DFT results

[HSE06@PBE] double perovskite cesium sodium yttrium fluoride, Lu substitutional on Y, 1 in 4: computed largest energy gap near the Fermi level = 9.381 eV, computed gap between the highest occupied and lowest unoccupied levels = 9.381 eV
[LDA] HfTe2 (P-3m1), sheet, 2 layers: density of states within about 0.2 eV of the Fermi energy = 0.284 states/eV per atom
[PBEsol] ZnAl2 (P-3m1), (10-10) slab, 12.1 Å film: vacuum work function = 4.29 eV
[PBEsol] ordered Hf0.5Ti0.5O2 (Pmn21), (100) slab, 7.8 Å film: electron affinity χ = 3.43 eV
[PBE] cadmium selenide, (110)-oriented film, about 8 Å thick (remark: doubtful: so small a gap may close between the k-points): computed band gap Eg = 0.04 eV
[PBE+D3(BJ)] ordered Sb2S1.5Se1.5 (Pmn21), two-dimensional crystal, 2 layers: cleavage energy Ecl = 0.56 J m⁻²
[PET-OMAD-S (machine-learned potential)] Ga2Sc3InN6 (Cm): bulk modulus B0 = 193 GPa
[HSEsol] wurtzite indium nitride (P63mc): computed direct band gap = 0.535 eV; vs expt.: band gap 0.7 eV (photoluminescence)
[HSE06] SnPt2S2Te2Se2, two-dimensional crystal: electron affinity χ = 4.15 eV
[r2SCAN] Sc2AlN3 (C2/m), (001) slab, 5.9 Å film: surface energy per unit area = 2.13 J m⁻²
[LDA] AlCo (P4/mmm): bulk modulus B0 = 208 GPa; vs expt.: AlCo (CsCl type, Pm-3m): bulk modulus 162 GPa
[r2SCAN] MoAl5 (P6322), (10-10) slab, 12.7 Å film: surface energy per unit area = 2.07 J m⁻²
[PBE] diamond-cubic Ge (Fd-3m), N substituting for Ge, 6.25% N: lattice constant a = 5.647 angstrom, avg. dopant–NN distance (4 neighbors) = 2.207 angstrom, relative change in volume per atom = -6.059 %
[PET-OMat-S (machine-learned potential)] Ge3Si6C (Cm): volume = 19.1 Å³ per atom
[rev-vdW-DF2] NbSeTe (P-3m1), sheet, 3 layers (remark: doubtful): vacuum work function = 5.52 eV
[LDA] indium monosulfide (P-6m2), two-dimensional crystal, 2 layers: computed direct band gap = 1.377 eV; vs expt.: bulk InS (β, orthorhombic): smallest direct gap 2.58 eV
[PBEsol] ScGaO3 (C2/m): Voigt–Reuss–Hill shear modulus = 65.03 GPa, isotropic Young's modulus in the Voigt–Reuss–Hill (VRH) scheme = 170.9 GPa, Poisson's ratio (Hill) = 0.314, polycrystalline P-wave velocity = 7.220 km s⁻¹, vt (polycrystal) = 3.762 km s⁻¹
[PBEsol] AgSe (F-43m): density of states within about 0.2 eV of the Fermi energy = 0.852 states/eV per atom, mean Fermi speed = 5.253 10⁵ m/s
[PBE] bct silicon (I4/mmm) (remark: doubtful: the gap is so narrow that the bands may be inverted): electron effective mass = 0.38 m₀; vs expt.: Si (Fd-3m): electron mass 0.26 mₑ (a conductivity mass)
[r2SCAN] Li7Mg (P-6m2), Ag substitutional on Mg, 1 in 6: substitution energy = -0.23 eV
[PBE] Ru3IrO8 (R-3) (remark: doubtful: the average over energy may be far from the value at the Fermi level itself, and can even change the other way): density of states within about 0.4 eV of the Fermi energy = 0.510 states/eV per atom
[PBE] ZrTi5N6 (C2/m), neutral N vacancy (next to 6 Ti), 24-atom cell: density of states within about 0.4 eV of the Fermi energy = 0.429 states/eV per atom
[LDA] lutetium nickel borocarbide (I4/mmm): density of states within about 0.4 eV of the Fermi energy = 0.378 states/eV per atom
[EAM (force field)] Ta2W2Mo (Cm), (010) slab, 6.7 Å film: surface energy per unit area = 2.29 J m⁻²
[SevenNet-0 (machine-learned potential)] ordered Ba0.5Sr0.25Ca0.25ZrO3 (I4/mmm): maximum zone-centre vibrational frequency of the computational cell = 813.5 cm⁻¹
[r2SCAN] chalcopyrite AgInSe2 (I-42d), neutral Se-on-Ag antisite, 32-atom cell: average outward displacement of the defect's nearest neighbors = 0.081 angstrom, maximum atomic displacement in the host lattice = 0.792 angstrom
[WC] Na2Zn3Te4 (P-43m): hole effective mass (harmonic mean over directions) = 0.240 m₀
[PBEsol] WC-type NbN (P-6m2), (11-20) surface, 7.3 Å film: density of states within about 0.2 eV of the Fermi energy = 0.569 states/eV per atom
[PET-OMat-S+D3(BJ) (machine-learned potential)] Ga2SeS (Cm): volume = 23.0 Å³ per atom
[revPBE] Ba2CuHgS4 (P4/mmm), Se substituting for S (5-fold site), 1 in 16 (remark: doubtful: it includes the strain energy of another functional's geometry): substitution energy = -0.03 eV
[LDA] ε-iron, (0001) slab, 3.8 Å film (remark: doubtful): density of states within about 0.2 eV of the Fermi energy = 1.820 states/eV per atom
[PBEsol] BiPd (P63/mmc), (10-10) slab, 11.1 Å film: surface energy per unit area = 0.82 J m⁻²